Crystal & Symmetry & Case & Theory & Remark & Result & expt. \\
\hline
Ca2GaSnN & P21/m & (11-2) surface & r2SCAN meta-GGA & - & E$_{surf}$ 0.6 J/m^2 & - \\
NaB$_{3}$ & P4/mbm, No. 127 & Sn on the B site & a hydrogen-like model (on r2SCAN's band mass) & a hydrogen-like estimate & donor ionisation energy (E$_{C}$ − E$_{D}$) 0.09 eV; trap depth of the deepest defect level, relative to the nearest band edge 0.09 eV & - \\
La3SiN & Pnma & (100) surface & r2SCAN meta-GGA & - & E$_{surf}$ 0.7 J/m^2 & - \\
ScAlCO & R-3m, No. 166 & - & DD-RSH-CAM & - & calculated DD-RSH-CAM minimum direct gap minus fundamental gap 1.22 eV & - \\
Cs$_{3}$SbI & C2/m, No. 12 & - & r2SCAN+rVV10 & - & modulus of elasticity in shear 5 GPa; modulus of elasticity in tension 12 GPa & - \\
BiSbTe3 & P2/m & - & HSE06 hybrid DFT & - & calculated bandgap 0.6 eV & - \\
SrSeO3 & Pnma & - & r2SCAN meta-GGA & - & ε$_{elec}$ from r2SCAN 3.24 & - \\
SrNiTeO6 & P312 & - & r2SCAN+rVV10 & - & magnetic moment 0.0 Bohr magnetons per atom & - \\
strontium dialuminate (SrAl$_{4}$O$_{7}$) & C2/c, No. 15 & - & r2SCAN meta-GGA & - & E$_{form}$ -3.3 eV atom⁻¹ & - \\
Sr$_{23}$BeHf$_{4}$O$_{32}$ & Cm, No. 8 & (110) surface & r2SCAN meta-GGA & - & E$_{surf}$ 0.7 J/m^2 & - \\
Ti$_{2}$Ni$_{3}$Rh$_{3}$ & Pmmm, No. 47 & - & r2SCAN meta-GGA & - & magnetic moment 0.2 Bohr magnetons per atom & - \\
Sr2GeSe4 & Ama2 & start: r²SCAN & GW (G₀W₀@r2SCAN) & - & calculated bandgap 3.3 eV & band gap 2.0 eV (optical) \\
FeCo$_{3}$ & Pm-3m, No. 221 & germanium dissolved at low concentration & r2SCAN meta-GGA & - & enthalpy of solution of Ge -0.11 eV; solution energy of Ge referenced to its chemical potential at saturation 0.27 eV; relaxation volume of the Ge solute 1.3 Å^3 & - \\
Cu2CdGeTe3S & Cm & - & an optimally tuned hybrid (PBE-based) & - & tuned SR EXX fraction 28.4 %; spread of the Wannier function used for tuning 3.51 Å² & - \\
Ba$_{3}$Pb$_{2}$O$_{7}$ & I4/mmm, No. 139 & - & HSE06 hybrid DFT & - & calculated smallest direct band-gap energy E$_{g}$,dir 1.92 eV & - \\
LuScO3 & P63cm & - & the study of doping limits (r2SCAN, against HSE06's band edges) & - & E$_{pin}$(p-type) − E$_{VBM}$ 0.84 eV & - \\